Within DFT-r2SCAN, Sr2OsGaO6 (Fm-3m) (remark: not the ground state) is found to have a formation energy of -2.29 eV per atom.
intermetallic Fe7W (No. 229) was studied in MACE-MPA-0 (machine-learned potential), where its bulk modulus equals 207 GPa.
Within DFT-PBE, intermetallic FeCoNi (No. 25) (remark: doubtful: it includes the strain energy of another functional's geometry) is found to have a formation energy of -0.01 eV per atom.
Ti2PdNiSi4 (titanium palladium nickel silicide) (No. 6) (P = 3 GPa) was studied in DFT-PBE, where its density of states within about 0.2 eV of the Fermi level equals 0.432 states/eV per atom.
In2PAs (No. 115) ((110)-plane biaxial strain: +1.6%, cell clamped out of plane) was studied in DFT (LDA), where its lowest optical phonon at the zone centre (negative if imaginary) equals 59.85 cm⁻¹.
Within DFT-PBE, BaMnSb2 (I4/mmm) (-0.5% biaxial strain in the (001) plane) is found to have a strain normal to the (001) plane of 0.418 %.
Within DFT-PBEsol, intermetallic Be3MnAu3Hg (No. 146) ((0001) biaxial strain, ε = -1.5%) is found to have a strain normal to the (0001) plane of 1.943 %.
Within DFT-r2SCAN, intermetallic NbW (No. 65) is found to have a density of states within about 0.2 eV of the Fermi level of 0.585 states/eV per atom.
Within PET-OMat-S (machine-learned potential), MgZn5P (magnesium zinc phosphide) (No. 123) is found to have a lowest optical phonon at the zone centre (negative if imaginary) of 64.16 cm⁻¹.
Within DFT-PBE, titanium dioxide (No. 152) (ε_[0001] = +0.5%, uniaxial) is found to have a volume of 20.1 Å³ per atom. In the lab, unstrained TiO2 (P42/mnm) shows a volume of 10.38 Å³/atom (diffraction).
Within DFT-PBEsol, NbVC2 (niobium vanadium carbide) (No. 160) is found to have a volume of 12.4 Å³ per atom.
intermetallic CaGd2Cu13Tl2 (No. 166) was studied in PBE+U, where its formation energy equals -0.12 eV per atom.
Within DFT-r2SCAN, Mn2Fe2V2O9 (P-3c1) is found to have a largest spin moment on one atom of 4.410 μB.
Within PBE+D3(BJ), TiMoTe4 (P21/m) (-3% biaxial strain in the (001) plane) is found to have a longest distance from Te to its first shell of neighbours of 2.788 Å and a strain normal to the (001) plane of 3.762 %.
Within PET-MAD-S 1.6 (machine-learned potential), GeYSbS4 (No. 119) is found to have a formation energy of -0.94 eV per atom.
marcasite-type FeSe2 (Pnnm) (+1.5% uniaxial strain along [001]) was studied in DFT-PBE (remark: doubtful; without LO-TO splitting), where its highest zone-center phonon frequency equals 302 cm⁻¹.
Within DFT-r2SCAN, intermetallic CuAl (No. 156) is found to have a density of states within about 0.2 eV of the Fermi level of 0.283 states/eV per atom and a mean Fermi velocity of 7.578 10⁵ m/s.
AlTa6SiC4 (No. 187) was studied in PET-OMat-S (machine-learned potential), where its volume equals 13.2 Å³ per atom.
CrNiF4 (Cmmm) was studied in DFT-PBEsol (remark: not the ground state; doubtful), where its largest spin moment on one atom equals 2.768 μB.
Within DFT-PBE, tricalcium tungstate (No. 14) ((001)-plane biaxial strain: +1.6%, cell clamped out of plane) is found to have a mean in-plane stress, positive in tension of 4.402 GPa.
Within DFT (LDA), Cd2MgPAs (No. 156) is found to have a formation energy of -0.23 eV per atom.
NaAgSc2S4 (sodium silver scandium sulfide) (No. 12) (P = 1 GPa) was studied in DFT-PBE, where its hole mass (harmonic mean over directions) equals 0.510 m_e.
magnesium germanium nitride (No. 160) ((0001) biaxial strain, ε = -0.8%) was studied in MACE-MPA-0+D3(BJ) (machine-learned potential) (remark: without LO-TO splitting), where its highest zone-center phonon frequency equals 811 cm⁻¹.
NbAg3 (Pm-3m) was studied in MACE-MPA-0 (machine-learned potential), where its formation energy equals 0.50 eV per atom.